First-principles data

| crystal | space group | method | mean atomic volume [Å3/atom] | measured |
|---|---|---|---|---|
| MgNb$_{2}$O$_{4}$ | R3m, #160 | r²SCAN+rVV10 | 11 | - |
| AlK$_{6}$O$_{3}$ | P$\bar{1}$, #2 | r2SCAN meta-GGA | 35 | - |
| P$_{2}$SZn$_{2}$ | I$\bar{4}$m2, #119 | r²SCANh | 21 | - |
| Ga$_{2}$Nb$_{2}$V | P4/mbm, #127 | r²SCAN+rVV10 | 16 | - |
| AsIn$_{3}$Se$_{4}$Zn | R3m, #160 | r2SCAN meta-GGA | 30 | - |
| Na2MoO4 | Fd-3m | r2SCAN meta-GGA | 13 | volume = 13.50 Å³/atom (298 K, diffraction) |
| Sr3WO6 | P1 | r²SCAN+U | 14 | - |
| AlGa$_{2}$N$_{3}$ | Cmc2$_{1}$, #36 | r2SCAN meta-GGA | 11 | - |
| As$_{2}$CaGaZn | R$\bar{3}$m, #166 | r2SCAN meta-GGA | 22 | - |
| CsCo4Te4 | C2/m | r2SCAN meta-GGA | 27 | - |
| B$_{2}$C$_{8}$Sr | Ima2, #46 | HSE06 hybrid DFT | 13 | - |
| C$_{3}$Re$_{2}$U$_{2}$ | C2/m, #12 | r2SCAN meta-GGA | 14 | - |
| BiPbRh$_{3}$S$_{2}$ | R$\bar{3}$m, #166 | r2SCAN meta-GGA | 19 | - |
| Ti3V2O11 | C2/c | r²SCAN+U | 10 | - |
| FeHf | Pm$\bar{3}$m, #221 | r2SCAN meta-GGA | 15 | - |
| bismuth indate (BiInO$_{3}$) | Pna2$_{1}$, #33 | r2SCAN meta-GGA | 14 | volume = 13.99 Å³/atom (diffraction) |
| Ba$_{3}$KOPTe | I4mm, #107 | r2SCAN meta-GGA | 35 | - |
| V3O7 | R3m | r²SCAN+U | 33 | - |
| O$_{4}$SrYbZn$_{2}$ | P2$_{1}$/c, #14 | r2SCAN meta-GGA | 13 | - |
| Na2Sn2S3 | I213 | r²SCAN+rVV10 | 24 | - |
| CoMoO3(SeO3)·H2O | P-1 | r²SCAN+U | 11 | volume = 11.26 Å³/atom (293 K, diffraction) |
| Ho6WN6F6 | R-3 | r2SCAN meta-GGA | 14 | - |
| ZnBeIn4S8 | F-43m | r2SCAN meta-GGA | 21 | - |
| AlBe$_{4}$Co | P$\bar{6}$m2, #187 | r2SCAN meta-GGA | 9 | - |